Computed values

r2SCAN meta-GGA run on Ba2Au4ZnGaIn2 (C222), (001) in-plane biaxial strain of +2% finished: volume = 24.9 Å³ per atom
HISS run on stannite Cu2HgSiTe4 (I-42m) finished: volume = 27.9 Å³ per atom
DFT (PBEsol) run on stannite-type Cu2ZnGeS4, under uniaxial strain of +1.6% in the [001] direction finished: volume = 18.2 Å³ per atom
rVV10 run on InCl2Br (C2/m) finished: volume = 28.4 Å³ per atom
DFT (PBEsol) run on HfZrInN (P-3m1) finished: volume = 16.7 Å³ per atom
DFT (PBEsol) run on Hf2GaO (R3m) finished: volume = 15.1 Å³ per atom
WC run on NiO (P4_2/mmc) finished: volume = 9.6 Å³ per atom [expt.: NiO (Fm-3m): volume 9.11 Å³/atom (diffraction)]
HSE06+D3(BJ) run on ZrS2 (Cmc2_1) finished: volume = 21.6 Å³ per atom
SG4 run on Au2Al (C2/m) (remark: doubtful: it relaxed to a cell whose proportions differ from the given one's by over 8%) finished: volume = 16.5 Å³ per atom
r2SCAN meta-GGA run on YNi4Al (Cmmm) finished: volume = 13.8 Å³ per atom
MACE-MPA-0 (machine-learned potential) run on Ge7STe6 (R-3m) finished: volume = 26.0 Å³ per atom
GFN1-xTB (tight binding) run on InAl4P5 (R3m), at 4.5 GPa finished: volume = 21.2 Å³ per atom
N12 run on KZn2BSe3Cl2 (R32) finished: volume = 27.8 Å³ per atom
PET-OMat-S (machine-learned potential) run on V3Mo3Au2 (R32) finished: volume = 15.2 Å³ per atom
CHGNet 0.3.0 (machine-learned potential) run on Ti4Co7Ni (P2/m) finished: volume = 12.2 Å³ per atom
optPBE-vdW run on AgCuGa2S2Te2 (C2) finished: volume = 25.3 Å³ per atom